L12 TiZn₃ by DFT-PBEsol => density 7.065 g/cm³, mean distance to the nearest neighbour 2.727 Å, lattice constant a 3.856 Å, mean distance from the Zn site to its 12 nearest neighbours 2.727 Å; vs experiment: a = 3.932 Å (Cu3Au type (L1_2), X-ray diffraction)
intermetallic NiPt (#166), shear strain of +4.5% between the [0001] and [11-20] directions by DFT-PBE => density of states within about 0.2 eV of the Fermi level 1.477 states/eV per atom, mean Fermi velocity 3.245 10⁵ m/s, spin polarisation near the Fermi level -66.36 %, largest spin moment on one atom 0.822 μB, energy relative to the unstrained cell 7.231 meV/atom, shear stress 3.784 GPa; vs experiment: unstrained Ni0.5Pt0.5 (alloy, Fm-3m): ordered moment = 0.28 μB (for Ni, magnetic diffuse neutron scattering)
CSi₃ (#156), shear strain of +5.4% between the [0001] and [1-100] directions by DFT (r2SCAN) => density of states within about 0.2 eV of the Fermi level 0.221 states/eV per atom, mean Fermi velocity 5.672 10⁵ m/s
ordered Cd₀.₂₅Zn₀.₇₅O (#160), -0.75% biaxial strain parallel to (0001) by DFT-PBEsol (remark: doubtful: the gap is so narrow that the bands may be crossed or inverted) => computed smallest direct gap 0.044 eV; vs experiment: Cd0.25Zn0.75O (alloy, P63mc): band gap = 2.46 eV (film, near-band-edge luminescence)
TlGaSeTe (P4/mbm) by MACE-MPA-0 (machine-learned potential) => volume 31 Å³/atom
PtAu (P-6m2), +1% uniaxial strain along [0001] by DFT-PBEsol => volume 16 Å³/atom
Hf4Al3 (P6/mmm) by DFT (r2SCAN) (remark: doubtful: it includes the strain energy of another functional's geometry) => energy of formation -0.4 eV/atom
Ni2Ga2Sn (P-4c2) by DFT-PBE => volume 16 Å³/atom
GeSi₂O₆ (#5), uniaxial ε_[001] = +2%, ε⊥ = 0 by rigid-ion Morse (force field) => lowest optical phonon at the zone centre (negative if imaginary) 134.9 cm⁻¹
matlockite-type BaFCl (P4/nmm) by DFT (r2SCAN) => lowest optical phonon at the zone centre (negative if imaginary) 82.51 cm⁻¹
intermetallic AgPdSn (#139) by PET-OMat-S (machine-learned potential) => bulk modulus 91 GPa
ordered Hf₀.₅Zr₀.₅ (#187), +3% biaxial strain parallel to (0001) by PET-MAD-S 1.6 (machine-learned potential) (remark: without LO-TO splitting) => top optical phonon 137 cm-1
osbornite (titanium mononitride), uniaxial ε_[001] = +3%, ε⊥ = 0 by MEAM (force field) (remark: without LO-TO splitting) => top optical phonon 493 cm-1
simple cubic germanium by DFT (r2SCAN) => density 6.277 g/cm³, mean distance to the nearest neighbour 2.678 Å, lattice constant a 2.678 Å, mean distance from the Ge site to its 6 nearest neighbours 2.678 Å; vs experiment: Ge (phase not stated): density = 5.33 g/cm³ (77 K)
L21 NbFe₂Al, +1.5% biaxial strain parallel to (001) by DFT-PBEsol => volume 13 Å³/atom
WSSe (#160) by PBE+D3(BJ) => volume 19 Å³/atom
K2TaVO6 (Fm-3m) by DFT-PBEsol => Poisson's ratio (Hill average) 0.258, longitudinal speed of sound in a polycrystal 7.751 km/s, transverse speed of sound in a polycrystal 4.425 km/s, elastic Debye temperature 644.3 K
c-boron nitride, -1% biaxial strain parallel to (001) by PBE0 => computed band gap 6.5 eV; vs experiment: unstrained BN (cubic, F-43m): band gap = 6.2 eV (indirect)
cadmium zinc oxide (CdZn₂O₃) (#36), -2% biaxial strain parallel to (001) by HSE06@PBE => computed smallest direct gap 1.730 eV
CoCrS₂Br₂, free-standing 2D crystal, +1.6% in-plane biaxial strain by DFT-PBEsol => mean distance to the nearest neighbour 2.333 Å, height between the outermost atoms 5.413 Å, shortest distance from Co to its first shell of neighbours 2.235 Å, longest distance from Co to its first shell of neighbours 2.383 Å
hafnium orthosilicate (#47), 5 GPa by DFT (LDA) => computed band gap 1.7 eV; vs experiment: HfSiO4 (amorphous) at ambient pressure: band gap = 6.0 eV
NbRhCoAg (Pmmm), +1% biaxial strain in the (001) plane by revTPSS => density of states within about 0.2 eV of the Fermi level 0.254 states/eV per atom, mean Fermi velocity 3.752 10⁵ m/s
intermetallic AuGa₃ (#223), 10 GPa by vdW-DF-cx (remark: doubtful) => density of states within about 0.2 eV of the Fermi level 0.371 states/eV per atom
W₃MoS₂Se₆ (#156), -2% [1-100] uniaxial strain by PBE+D3(BJ) => energy relative to the unstrained cell 5.102 meV/atom, uniaxial stress, positive in tension -4.237 GPa
In3Ga2AlSb6 (Cm) by PET-MAD-S 1.6 (machine-learned potential) => lowest optical phonon at the zone centre (negative if imaginary) 36.42 cm⁻¹
intermetallic NiCu (#123), keeping the AuCu lattice by PW91 (remark: doubtful: it relaxed to a cell whose proportions differ from the given one's by over 8%) => density of states within about 0.2 eV of the Fermi level 1.553 states/eV per atom, mean Fermi velocity 2.081 10⁵ m/s, spin polarisation near the Fermi level -70.97 %, largest spin moment on one atom 0.404 μB
ScOBiS2 (P4/nmm) by PBE+D3(BJ) (remark: doubtful: the cell is unstable against strain in DFT) => elastic constant C11 148.2 GPa, elastic constant C12 58.72 GPa, elastic constant C13 45.25 GPa, elastic constant C33 95.22 GPa, elastic constant C44 -7.84 GPa
Ti₂Si₂N₄SO (#8), -1% biaxial strain parallel to (001) by MACE-MPA-0+D3(BJ) (machine-learned potential) => volume 13 Å³/atom
intermetallic AuCu (#221) by DFT-PBE => energy of formation 0.0 eV/atom; vs experiment: AuCu (phase not stated): formation enthalpy = -4.46 kcal/mol (298.15 K)
lead nickel oxide (PbNi₂O₃) (#65), 6 GPa by TPSS => density of states within about 0.2 eV of the Fermi level 0.505 states/eV per atom, spin polarisation near the Fermi level -43.05 %, largest spin moment on one atom 0.477 μB
gallium(II) selenide, free-standing 2D crystal by HSE06@PBE => computed band gap 2.6 eV
YAlTaNbO8 (P2) by DFT-PBEsol => hole mass (harmonic mean over directions) 1.895 m_e